Calculated properties

We ran GGA-PBE on MgSiO3 (space group C2/m) (+4.5% biaxial strain in the (001) plane) (remark: doubtful) and found that its directionally averaged hole effective mass (harmonic mean) is 3.193 m_0.
When RuCoPt2Si8 (ruthenium cobalt platinum silicide) (space group P2/m, #10) is calculated with DFT-LDA, the electronic DOS in a window of about ±0.4 eV centered on the Fermi energy is 0.272 states/eV per atom.
When 1T-tin diselenide (space group P-3m1, #164) (+5.4% shear strain between [1-100] and [0001]) is calculated with PBEsol+D3, the calculated direct band gap is 0.720 eV. Experiment gives unstrained SnSe2 (P-3m1) a smallest direct gap of 1.62 eV (optical measurement).
We ran AM05 on ZrNiSi2 (space group Pmn21) and found that its electronic DOS in a window of about ±0.2 eV centered on the Fermi energy is 0.305 states/eV per atom.
When HfZrN2 (space group P4/nmm) (-2.4% biaxial strain in the (110) plane) is calculated with PET-MAD-S 1.6 (machine-learned potential), the cell volume per atom is 11.4 Å^3/atom.
We ran GGA-PBEsol on Sb2FeGaO6 (space group R3, #146) (-1% biaxial strain in the (0001) plane) and found that its cell volume per atom is 12.2 Å^3/atom.
We ran r²SCAN on Li7Pb2 intermetallic (space group Cmmm, #65) (-0.75% uniaxial strain along [100]) and found that its first-shell Li bond distance (max.) is 3.485 Å.
We ran PBE+U on BaGdZn intermetallic (space group Pnma, #62) and found that its lattice constant a is 7.007 Å, its b-axis lattice constant is 5.557 Å and its c is 10.30 Å.
We ran rigid-ion Morse (force field) on SrCaTi2O6 (strontium calcium titanium oxide) (space group I-42m, #121) and found that its cell volume per atom is 11.7 Å^3/atom.
We ran PET-OMAD-S (machine-learned potential) on GaAlO3 (space group R32) (+0.5% biaxial strain in the (0001) plane) and found that its cell volume per atom is 9.2 Å^3/atom.
When YScInN3 (space group P3m1) is calculated with PET-OMat-S (machine-learned potential) (remark: without LO-TO splitting), the highest optical phonon frequency at Γ is 574 cm⁻¹.
When Zn2GeSiN4 (space group P21, #4) is calculated with GGA-PBE, the minimum first-shell distance around Ge is 1.859 Å and the first-shell Ge bond distance (max.) is 1.882 Å.
When rutile TiO2 (space group P42/mnm) is calculated with GGA-PBEsol (remark: doubtful), the conduction-band effective mass is 0.83 m_0. Experiment gives TiO2 (anatase, I41/amd) an electron mass of 1 m_e (smallest effective mass, slightly oxygen-deficient).
We ran PET-OMAD-S (machine-learned potential) on Mo3P (trimolybdenum phosphide) (space group I-42m, #121) (+1% biaxial strain in the (001) plane) and found that its strain-induced change in total energy is 3.350 meV atom⁻¹ and its avg. in-plane stress (+ = tension) is 3.725 GPa.
We ran SevenNet-0 (machine-learned potential) on SmY2O4Cl (space group P4/mmm) and found that its elastic stiffness constant C11 is 156.0 GPa, its elastic stiffness constant C12 is 60.56 GPa, its elastic stiffness constant C13 is 20.54 GPa, its elastic stiffness constant C33 is 93.97 GPa and its elastic stiffness constant C44 is -28.46 GPa.
When B-Nb2O5 (space group C2/c) (+2% uniaxial strain along [010]) is calculated with GGA-PBEsol, the calculated direct band gap is 2.538 eV. As measured, unstrained Nb2O5 (orthorhombic, Pbam) has a band gap of 3.5 eV.
We ran GGA-PBEsol on sillimanite (Al2SiO5) (+2% uniaxial strain along [001], other dimensions held) and found that its calculated bandgap is 4.85 eV. In experiments on unstrained Al2SiO5 (Pnma), the band gap is 9.1 eV (single crystal, XPS valence edge plus core-level electron energy loss onset).
We ran GGA-PBEsol on ordered In0.5Al0.5N (space group Cm, #8) and found that its calculated bandgap is 1.19 eV. When In0.5Al0.5N (alloy, wurtzite, P63mc) is measured, the optical gap is 2.56 eV (film, sputtered on sapphire, degenerate n-type 10^20-10^21 cm-3, Burstein-Moss shifted).
When W4CoCu intermetallic (space group R-3m, #166) is calculated with DFT-LDA, the electronic DOS in a window of about ±0.2 eV centered on the Fermi energy is 1.293 states/eV per atom and the largest single-site spin moment (m_max) is 0.000 μB.
We ran GW (G0W0 from PBEsol) on PbCl2 (lead chloride) (space group Fm-3m, #225) (-3% uniaxial strain along [110]) and found that its calculated bandgap is 4.44 eV. Experimentally, unstrained PbCl2 (orthorhombic, Pnma) has a band gap of 4.88 eV (298 K).
When Ca2CdSb (calcium cadmium antimonide) (space group Amm2, #38) is calculated with DFT-LDA, the formation energy per atom is -0.76 eV atom⁻¹.
When WGe2 (tungsten digermanide) (space group I4/mmm, #139) (at 3 GPa) is calculated with r²SCAN, the electronic DOS in a window of about ±0.2 eV centered on the Fermi energy is 0.196 states/eV per atom and the average Fermi velocity is 4.756 10⁵ m/s.
When ordered Ge0.25Si0.75O2 (space group C2, #5) is calculated with PBE+D3, the calculated direct band gap is 4.852 eV.
We ran GGA-PBEsol on LiZnPS4 (lithium zinc thiophosphate) (space group I-4, #82) (-1.5% biaxial strain in the (001) plane) and found that its ε(0) is 7.7.